Simulation summary

Within HSE06+D3, Li2(OH)I (space group Pnma) is found to have a calculated VBM–CBM gap of 5.69 eV.
Within HSE06, MnPtO4 (space group #109) is found to have a calculated VBM–CBM gap of 1.33 eV.
Experimentally, Ca2Nb2O7 (phase not stated) has a band gap of 4.3 eV (powder). Within r²SCAN, Ca2Nb2O7 (space group #2) is found to have a calculated VBM–CBM gap of 4.46 eV.
As measured, BaNb2O6 (C2221) has a band gap of 3.84 eV (powder, diffuse reflectance). BaNb2O6 (space group Pmma) was studied in r²SCANh, where its calculated VBM–CBM gap equals 3.15 eV.
BaSeF (space group #12) was studied in HSE06, where its calculated VBM–CBM gap equals 2.94 eV.
In experiments on Ru2Si3 (Pbcn), the band gap is 0.7 eV (orthorhombic, bulk sample, from intrinsic conduction, high-temperature resistivity). orthorhombic Ru2Si3 was studied in HSE06, where its calculated VBM–CBM gap equals 1.09 eV.
Gd6IrO12 (space group #148) was studied in HSE06, where its calculated VBM–CBM gap equals 2.06 eV.
Within G0W0 with spin-orbit coupling, Ba3P6O6N8 (space group #147) is found to have a calculated VBM–CBM gap of 6.96 eV.
Sm4PdO7 (space group #2) was studied in HSE06 (remark: 4f levels left out), where its calculated VBM–CBM gap equals 2.79 eV.
Within G0W0 with spin-orbit coupling, In3AlAs4 (space group #215) is found to have a calculated VBM–CBM gap of 1.00 eV.
Ba3CoO5 (space group I4/mcm) was studied in HSE06, where its calculated VBM–CBM gap equals 2.06 eV.
Within HSE06+D3, Cu2BeGeTe4 (space group #82) is found to have a calculated VBM–CBM gap of 0.86 eV.